Calculated properties

1. stannite Cu₂HgSnTe₄, point defect Mo(Hg), 1 in 4: BEEF-vdW (remark: doubtful: the moment doesn't fit the electron count, so bands are partly filled on this k-mesh) total spin magnetic moment of the cell 1.377 μB, maximum site-projected spin moment 0.967 μB
2. Nb₂W₂Ge₃Si₅ (space group Pmm2, no. 25), neutral point defect V(Nb) (next to 2 Ge and 8 Si), 24-atom cell, from the pure elements: PBEsol defect formation energy 3.94 eV
3. L12 PtCu₃, point defect Pd(Pt), 1 in 8: PBEsol density of states within about 0.4 eV of the Fermi energy 0.501 states/eV per atom
4. Sr₂InAu₃Ge₄ (space group P4̄m2, no. 115): r2SCAN average volume per atom 22.1 Å3/atom
5. rhombohedral barium cerate: GAM (remark: doubtful: it includes the strain energy of another functional's geometry) formation energy from the elements -2.75 eV per atom [expt.: BaCeO3 (Pnma): formation enthalpy -1690 kJ/mol (298.15 K, solution calorimetry in HCl + KI)]
6. LiNbO3-type ZnTiO3 (space group R3c), Pd substituting for Ti, 1 in 8: HSE06 cell parameter a 5.090 Å, c-axis lattice parameter 13.68 Å, average distance from the dopant site to its 3 nearest neighbors 1.979 Å, change in cell volume per atom -0.029 %
7. BaAu₂Si (space group I4₁/amd, no. 141): LAK (remark: doubtful: it includes the strain energy of another functional's geometry) formation energy from the elements -0.52 eV per atom
8. Mg₃CdZn₃O₇ (space group R3m, no. 160), neutral point defect Mg(Zn) (site 1 of 3), 42-atom cell, from the pure elements: MACE-MPA-0 (machine-learned potential) defect formation energy -2.36 eV